K₂AgBiI₆ in Fm3̄m, cubic (at 2 GPa) was studied in DFT-PBE, where its unit-cell parameter a equals 11.80 angstrom, its calculated density equals 4.676 g cm⁻³ and its average nearest-neighbour interatomic distance equals 3.155 angstrom.
TiV4Si3 in I4/mcm (-1.5% biaxial strain in the (001) plane) was studied in DFT-PBE, where its unit-cell parameter a equals 9.396 angstrom, its c-axis lattice parameter equals 4.772 angstrom, its calculated density equals 5.295 g cm⁻³, its average nearest-neighbour interatomic distance equals 2.447 angstrom, its minimum first-shell distance around Ti equals 2.386 angstrom and its longest Ti bond length in the first coordination shell equals 2.550 angstrom.
Ni₃PtSi₄ in Pm, monoclinic (-2.4% uniaxial strain along [001]) was studied in DFT-r2SCAN, where its unit-cell parameter a equals 5.237 angstrom, its length of lattice vector b equals 3.459 angstrom, its c-axis lattice parameter equals 5.568 angstrom, its calculated density equals 7.959 g cm⁻³, its average nearest-neighbour interatomic distance equals 2.292 angstrom and its minimum first-shell distance around Si equals 2.232 angstrom.
Within PBE+U, FeSO₃F in P2₁/c, monoclinic is found to have a unit-cell parameter a of 4.994 angstrom, a length of lattice vector b of 5.334 angstrom, a c-axis lattice parameter of 12.04 angstrom and a conventional unit-cell parameter β of 105.3 °.
K2SiF6 in Fm-3m (-1% biaxial strain in the (111) plane) was studied in DFT (LDA), where its unit-cell parameter a equals 7.758 angstrom, its calculated density equals 3.134 g cm⁻³, its average nearest-neighbour interatomic distance equals 1.927 angstrom, its minimum first-shell distance around K equals 2.738 angstrom, its longest K bond length in the first coordination shell equals 2.770 angstrom and its relative change in the (111) interplanar spacing equals 0.881 %. Measurements on unstrained K2SiF6 (K2PtCl6 type, Fm-3m) find a = 8.17 Å. Measurements on unstrained K2SiF6 (cubic, Fm-3m) find a density of 2.66 g/cm³.
Y2Ni2O5 in Pbam was studied in PBE+U, where its unit-cell parameter a equals 6.135 angstrom, its length of lattice vector b equals 8.878 angstrom and its c-axis lattice parameter equals 3.809 angstrom.
Within DFT-PBE, NbSiC₂ in P6₃mc, hexagonal is found to have a unit-cell parameter a of 3.224 angstrom, a c-axis lattice parameter of 11.05 angstrom, a calculated density of 4.841 g cm⁻³ and an average nearest-neighbour interatomic distance of 1.967 angstrom.
Er2Ni3Ga5 in Ibam was studied in DFT-PBE, where its unit-cell parameter a equals 9.763 angstrom, its length of lattice vector b equals 12.30 angstrom and its c-axis lattice parameter equals 5.476 angstrom.
Within DFT-PBEsol, MnFe₃ in P4/mmm, tetragonal is found to have a unit-cell parameter a of 2.767 angstrom, a c-axis lattice parameter of 5.613 angstrom, a calculated density of 8.597 g cm⁻³ and an average nearest-neighbour interatomic distance of 2.405 angstrom.
Within DFT-r2SCAN, stannite-type Cu₂ZnGeTe₄ is found to have a unit-cell parameter a of 6.025 angstrom, a c-axis lattice parameter of 11.99 angstrom, a calculated density of 5.919 g cm⁻³, an average nearest-neighbour interatomic distance of 2.580 angstrom, a minimum first-shell distance around Te of 2.554 angstrom and a longest Te bond length in the first coordination shell of 2.667 angstrom. As measured, it has a = 5.954 Å (reported as stannite, Cu/Zn disorder likely, X-ray diffraction) and a density of 6.067 g/cm³ (stannite, 300 K, X-ray).
Within DFT-PBEsol, Li4TeO5 in P-1 (-3% biaxial strain in the (010) plane) is found to have a unit-cell parameter a of 4.957 angstrom, a length of lattice vector b of 5.255 angstrom, a c-axis lattice parameter of 7.533 angstrom, a calculated density of 4.421 g cm⁻³, an average nearest-neighbour interatomic distance of 1.945 angstrom and a minimum first-shell distance around Li of 1.965 angstrom. Measurements on Li4TeO5 (P-1) find a = 5.098, b = 5.175, c = 7.749 Å (on the paper's own axes).
Within DFT-PBE, T′-phase praseodymium cuprate is found to have a unit-cell parameter a of 3.970 angstrom, a c-axis lattice parameter of 11.92 angstrom, a calculated density of 7.234 g cm⁻³, an average nearest-neighbour interatomic distance of 2.189 angstrom, a minimum first-shell distance around Pr of 2.342 angstrom and a longest Pr bond length in the first coordination shell of 2.638 angstrom. In the lab, Pr2CuO4 (I4/mmm) shows a = 3.961, c = 12.22 Å (298 K, powder XRD).